Ca2MgSnN (P4/mmm) | MACE-MPA-0 (machine-learned potential) (remark: without LO-TO splitting) | highest Γ-point phonon frequency 545 cm-1
MgSn3O4 (Amm2) | r2SCAN+rVV10 (remark: without LO-TO splitting) | highest Γ-point phonon frequency 582 cm-1
Au3Ag (Pmm2) | PET-OMat-S (machine-learned potential) (remark: without LO-TO splitting) | highest Γ-point phonon frequency 145 cm-1
CrB-type scandium monosilicide, P = 5 GPa | DFT (PBEsol) (remark: without LO-TO splitting) | highest Γ-point phonon frequency 426 cm-1
chalcopyrite CaGeN2 | DFT (PBEsol) (remark: without LO-TO splitting) | highest Γ-point phonon frequency 760 cm-1
bismuth oxysulphide (Pnnm), uniaxial strain ε = -0.5% along [001] | PET-MAD-S 1.6 (machine-learned potential) (remark: without LO-TO splitting) | highest Γ-point phonon frequency 537 cm-1
silver(II) sulphate (P-1), (010) in-plane biaxial strain of -1.5% | DFT (PBEsol) (remark: without LO-TO splitting) | highest Γ-point phonon frequency 1070 cm-1; vs experiment: unstrained AgSO4 (beta, monoclinic CuSO4-related, P21/c): highest zone-centre phonon 1184 cm⁻¹ (powder, Raman spectroscopy)
La4O (Pm-3m), (110) in-plane biaxial strain of -2.4% | HISS (remark: without LO-TO splitting) | highest Γ-point phonon frequency 266 cm-1
Au2HgSiS2Se2 (C2) | DFT (PBEsol) (remark: without LO-TO splitting) | highest Γ-point phonon frequency 481 cm-1
Si3C (C2/m), (001) in-plane biaxial strain of -0.75% | r2SCAN meta-GGA (remark: without LO-TO splitting) | highest Γ-point phonon frequency 692 cm-1
Y6P3TeS2 (C2/m) | PET-OMAD-S (machine-learned potential) (remark: without LO-TO splitting) | highest Γ-point phonon frequency 357 cm-1
ordered Ge3.5Si2.5C (R3m) | r2SCAN meta-GGA (remark: without LO-TO splitting) | highest Γ-point phonon frequency 632 cm-1